Simulation summary

With DFT (r2SCAN), we obtain for MgAgBi (P63mc) (remark: without LO-TO splitting) a highest-frequency Γ mode without LO–TO splitting of 172 cm-1.
Calculations on PtNb2Ti (P42/mmc) with rSCAN yield an electronic DOS in a window of about ±0.2 eV centered on the Fermi energy of 0.667 states/eV per atom.
Calculations on CdMg2CaO4 (Cmmm) ((001) biaxial strain, ε = +1.5%) with vdW-DF2 yield an E_strained − E_unstrained of 4.457 meV per atom and a direction-averaged in-plane stress σip (positive for tension) of 3.667 GPa.
With DFT (r2SCAN), we obtain for LiNaSeO4 (I-4) (remark: doubtful) a hole conductivity effective mass (directional harmonic mean) of 7.395 m₀.
Calculations on SnCu10Ge (C2/m) with TASK yield an electronic DOS in a window of about ±0.4 eV centered on the Fermi energy of 0.259 states/eV per atom.
With DFT (r2SCAN), we obtain for Al2Ag3Cu3 (P-62m) an electronic DOS in a window of about ±0.2 eV centered on the Fermi energy of 0.215 states/eV per atom.
Calculations on BeMgSi2As4 (I-42m) with BEEF-vdW yield an atomic volume of 22 Å³/atom.
Calculations on Ti4Si3GeSe4 (I-42m) with hybrid DFT (HSE06) (remark: doubtful: it includes the strain energy of another functional's geometry) yield a formation enthalpy of -0.9 eV atom⁻¹.
With optB88-vdW, we obtain for WHfCrN3 (P3m1) a formation enthalpy of -0.9 eV atom⁻¹.
With PET-OMAD-S (machine-learned potential), we obtain for Al3P2As (Imm2) a formation enthalpy of -0.5 eV atom⁻¹.
Calculations on Ca3AsIBr2 (P4/mmm) with DFT (PBEsol) yield an atomic volume of 30 Å³/atom.
Calculations on rhombohedral Sb (R-3m) (-1.5% biaxial strain in the (10-10) plane) with DFT (r2SCAN) (remark: without LO-TO splitting) yield a highest-frequency Γ mode without LO–TO splitting of 156 cm-1. Measurements on unstrained Sb (A7 (Sb-I), R-3m) find a highest zone-centre phonon of 149.8 cm⁻¹ (300 K, Raman spectroscopy).
With r2SCAN+D3(BJ)-ATM, we obtain for PdRb2TeSe (Imm2) an atomic volume of 32 Å³/atom.
With DFT (PBEsol), we obtain for barium titanium sulfide (P4mm) an atomic volume of 22 Å³/atom. When BaTiS3 (P63/mmc) is measured, the volume is 22.92 Å³/atom (diffraction).
Calculations on NbIrCo2 (P4/mmm) (-0.8% biaxial strain in the (110) plane) with DFT (r2SCAN) yield a min. optical phonon freq. at Γ (imag. as negative) of 156.0 cm-1, a λep of 0.216 and a conduction-electron mean free path at 300 K of 12.87 nm.
With DFT (LDA), we obtain for Rb3KBr4F4 (Amm2) a hole conductivity effective mass (directional harmonic mean) of 1.976 m₀.